Calculated properties

triclinic Cs$_2$Ge$_2$I$_2$ClBr$_3$ (P1) / DFT (LDA) / volume: 33.3 Å³ per atom
MoWTaS$_6$, $\mathrm{V_{S}}^{×}$ defect (next to 1 Ta and 2 W) in a sheet, 27-atom cell, from the pure elements / DFT-PBEsol / formation energy: 3.25 eV
cubic diamond (carbon) / PBE0 / calculated widest gap near the Fermi level: 6.071 eV / calculated gap between filled and empty levels: 6.071 eV [measured: band gap 5.5 eV (diamond, 300 K)]
In2GaAlSb4 (R3m), neutral In vacancy (site 1 of 2), 32-atom cell / DFT (LDA) / calculated gap between filled and empty levels: 0.000 eV
tetragonal cupric oxide (P4$_2$/mmc), $\mathrm{N_{O}}$ defect, 1 in 16 / DFT-PBEsol / substitution energy: 2.49 eV
Hg3AsSe3SI (P63mc) / DFT-r2SCAN / calculated widest gap near the Fermi level: 1.583 eV / calculated gap between filled and empty levels: 1.583 eV
monoclinic GeSiN$_2$O (Cc), $\mathrm{Ge_{Si}}^{×}$ defect, 30-atom cell, from the pure elements / DFT-PBE (remark: doubtful: it includes the strain energy of another functional's geometry) / formation energy: 2.88 eV
lithium vanadium oxyfluoride, film, in (100) orientation,, about 9 Å thick (on the ordered crystal's own axes), with Fe for the outermost V / DFT-PBEsol / work function: 4.20 eV
Ga3NPAs (Cm), (010) surface, 7.3 Å film / MACE-MPA-0 (machine-learned potential) / surface energy: 0.52 J/m²
β-TaNO (P21/c), (001) surface, 10.2 Å film / PBE0@PBE / calculated band gap: 3.81 eV [measured: bulk TaNO (P21/c): band gap 2.5 eV]
rhombohedral W$_2$NbHfC$_3$(11-20) surface (R3m), 7.9 Å film / DFT-PBE / work function: 3.70 eV
rhombohedral MoTa$_2$N$_3$ (R32) / DFT-PBE / calculated band gap: 0.00 eV
β-gallium oxide(100) surface (C2/m), 18.2 Å film / HSE06@PBE / electron affinity: 4.75 eV [measured: electron affinity 4 eV (single crystal, (100) face, photoemission spectroscopy)]
tetragonal IrRu(110) surface (P4/mmm), 3.8 Å film / DFT (LDA) (remark: doubtful: it includes the strain energy of another functional's geometry) / surface energy: 3.54 J/m²
HfSSe (C2/m) / PET-OMAD-S+D3(BJ) (machine-learned potential) / volume: 21.6 Å³ per atom
B2 potassium chloride(110) surface (Pm-3m), 10.8 Å film / PBE+D4 / electron affinity: 1.35 eV [measured: KCl (Fm-3m): electron affinity 0.6 eV (published photoelectric threshold minus luminescence-excitation gap)]
monoclinic TiNbTaSi$_6$ (P2) / DFT-PBE / lattice constant a: 4.775 Å / lattice constant b: 6.597 Å / lattice constant c: 4.789 Å
tetragonal MoWTa(110) surface (I4mm), 6.7 Å film / DFT-PBE / density of states within about 0.2 eV of the Fermi level: 0.974 states/eV per atom
rhombohedral Ta$_2$LiNaO$_6$ (R3) / DFT-PBE / hole mass (harmonic mean over directions): 2.507 m_e
tetragonal tungsten trioxide (P4/nmm), under -1% of biaxial strain in the (001) plane / HSE06@PBE / calculated widest gap near the Fermi level: 2.213 eV / calculated gap between filled and empty levels: 2.213 eV [measured: unstrained WO3 (phase not stated): band gap 2.8 eV (orthorhombic)]
Ta2CN (P3m1), neutral N vacancy, 36-atom cell, from the pure elements / DFT-PBE / formation energy: 1.93 eV
tetragonal AlIn$_4$P$_2$As$_3$(100) surface (I-4m2), 4.2 Å film / vdW-DF-cx / ionization potential: 5.21 eV
ZrTe5 (Cmcm), sheet, 2 layers / DFT (LDA) (remark: doubtful: the k-points may have missed a band edge, or a crossing of bands) / electron affinity: 4.62 eV
hexagonal Al$_2$BaP$_2$ (P6$_3$/mmc) / MACE-MPA-0 (machine-learned potential) / shear modulus (Hill average): 40.68 GPa / Young's modulus (Hill average): 101.5 GPa / elastic constant C11: 113.3 GPa / elastic constant C12: 41.85 GPa / elastic constant C13: 42.48 GPa / elastic constant C33: 122.6 GPa
GeBi2Te4 (R-3m) / DFT (LDA) / volume: 30.7 Å³ per atom [measured: volume 29.61 Å³/atom (diffraction)]
tantalum iridium telluride, $\mathrm{Nb_{Ta}}$ defect in a sheet, 25% Nb / LAK / electron affinity: 4.41 eV
hexagonal Pb$_3$Hg$_2$CdNi$_6$ (P-6m2) / PET-OMat-S (machine-learned potential) / shear modulus (Hill average): 36.71 GPa / Young's modulus (Hill average): 97.11 GPa / elastic constant C11: 157.1 GPa / elastic constant C12: 76.42 GPa / elastic constant C13: 55.39 GPa / elastic constant C33: 138.2 GPa
sudburyite (PdSb) (P63/mmc), (11-20) surface, 8.2 Å film / revPBE (remark: doubtful: it includes the strain energy of another functional's geometry) / surface energy: 0.66 J/m²
hcp iron(10-10) surface (P6$_3$/mmc), 12.8 Å film / DFT-PBE (remark: doubtful) / work function: 4.82 eV [measured: Fe (Im-3m): work function 4.4 eV (photoelectric)]
AuSn4 (C2/c), neutral Sn interstitial, 30-atom cell, Au-rich / DFT-r2SCAN / formation energy: 1.72 eV
MnPtAs (F-43m), (110) surface, 4.2 Å film / DFT-PBEsol / work function: 4.51 eV
orthorhombic NiFe$_5$ (Cmmm) / DFT-PBEsol / lattice constant a: 2.812 Å / lattice constant b: 3.921 Å / lattice constant c: 11.79 Å / density: 8.633 g/cm³ / mean distance to the nearest neighbour: 2.410 Å / shortest distance between two atoms: 2.408 Å